{"formula": "V2Hf", "sg": "I4_122", "xc": "DFT (r2SCAN)", "bulk modulus B [GPa]": 117, "measured": "V2Hf (Fd-3m): bulk modulus 117 GPa (sound velocity)"}
{"formula": "Mo3WSe4S4", "sg": "P3m1", "xc": "r²SCAN+rVV10", "bulk modulus B [GPa]": 55}
{"formula": "triclinic Sn2P2O7", "xc": "DFT (r2SCAN)", "bulk modulus B [GPa]": 17}
{"formula": "Sn2InAuBa", "sg": "I4mm", "xc": "DFT (r2SCAN)", "bulk modulus B [GPa]": 55}
{"formula": "CuAu2Zn6", "sg": "C2/m", "xc": "DFT (r2SCAN)", "bulk modulus B [GPa]": 122}
{"formula": "AgPt2Mg4", "sg": "R-3m", "xc": "DFT (r2SCAN)", "bulk modulus B [GPa]": 88}
{"formula": "In2Y", "sg": "I4_1/amd", "xc": "DFT (r2SCAN)", "bulk modulus B [GPa]": 60}
{"formula": "W2VTa5", "sg": "I4/mmm", "xc": "DFT (r2SCAN)", "bulk modulus B [GPa]": 212}